DFT results

Task: estimate the r2SCAN result for rhombohedral CGe4 in R3m, #160 (remark: without LO-TO splitting).
Answer: highest-frequency Γ mode without LO–TO splitting 634 cm⁻¹

Task: estimate the HSE06 result for tetragonal As4BeGeMgSi in I-4, #82.
Answer: theoretical energy gap 1.50 eV

Q: What does PET-OMAD-S (machine-learned potential) give for tetragonal NbZr in P4/nmm, #129?
A: The volume per atom is 19.8 A^3/atom.

Task: estimate the HSE06 result for cubic Mg2ScZn in F-43m, #216.
Answer: DOS near EF (about ±0.2 eV) 0.360 states/eV per atom and average electron speed at the Fermi level 7.365 10⁵ m/s

Q: What does HSE06 give for orthorhombic ordered Ga0.75Al0.25Sb0.5As0.5 in Fmm2, #42?
A: The vL (polycrystal) is 4.765 km s⁻¹, the shear sound speed (polycrystalline) is 2.793 km s⁻¹ and the Debye temperature ΘD from the average sound velocity is 311.6 K.

Q: What does r2SCAN give for cubic InLiMoOs in F-43m, #216?
A: The theoretical energy gap is 0.00 eV.

Q: What does HSE06 give for monoclinic BaO3PtSr in C2/m, #12?
A: The volume per atom is 16.3 A^3/atom.

Task: estimate the PBEsol result for rhombohedral Cu5W in R32, #155.
Answer: single-crystal elastic constant C33 300.2 GPa, single-crystal elastic constant C44 33.98 GPa, maximum local spin moment 0.316 μ_B, ν (Hill average) 0.391, vL (polycrystal) 4.720 km s⁻¹ and shear sound speed (polycrystalline) 2.001 km s⁻¹

Q: What does HSE06+D3(BJ) give for rhombohedral AuTe2Y in R3m, #160 (same cell size and shape as AgYTe2) (remark: without LO-TO splitting)?
A: The highest-frequency Γ mode without LO–TO splitting is 225 cm⁻¹.

Q: What does PBEsol give for monoclinic As4Co3Rh in Pm, #6?
A: The DOS near EF (about ±0.4 eV) is 0.550 states/eV per atom, the polycrystalline shear modulus in the Voigt-Reuss-Hill approximation is 81.53 GPa, the polycrystalline Young's modulus (Hill) is 212.4 GPa, the ω_max(Γ) of the simulation cell is 302.0 cm⁻¹, the ΔH_mix relative to RhAs (Pnma) and CoAs (Pnma) is 16.97 meV per atom and the ν (Hill average) is 0.302.

Task: estimate the HISS result for Pd2PtSn in P4/mmm (-3% biaxial strain in the (001) plane).
Answer: average electron speed at the Fermi level 3.467 10⁵ m/s, strain energy 27.24 meV per atom and half-trace of the in-plane stress tensor (compression negative) -9.888 GPa

Q: What does HSE06 give for Ta3Mn2 in R-3m?
A: The DOS near EF (about ±0.2 eV) is 0.393 states/eV per atom, the polycrystalline shear modulus in the Voigt-Reuss-Hill approximation is 116.2 GPa, the polycrystalline Young's modulus (Hill) is 297.8 GPa, the single-crystal elastic constant C11 is 368.4 GPa, the single-crystal elastic constant C12 is 151.3 GPa and the single-crystal elastic constant C13 is 159.0 GPa.

Q: What does HSE06+D3(BJ) give for tetragonal H2LiN in P-421m, #113?
A: The volume per atom is 6.9 A^3/atom.
Experimentally, H2LiN (I-4) has a volume of 8.13 Å³/atom (diffraction).

Q: What does SevenNet-l3i5 (machine-learned potential) give for orthorhombic O3P2Zr3 in Cmcm, #63?
A: The volume per atom is 17.8 A^3/atom.

Task: estimate the PBEsol result for orthorhombic Al2GaIr2PdTi3 in Amm2, #38.
Answer: Debye temperature ΘD from the average sound velocity 404.0 K

Task: estimate the HSE06 result for MnRuAl in P4/nmm (on the lattice of MnFeAl) (remark: without LO-TO splitting).
Answer: highest-frequency Γ mode without LO–TO splitting 301 cm⁻¹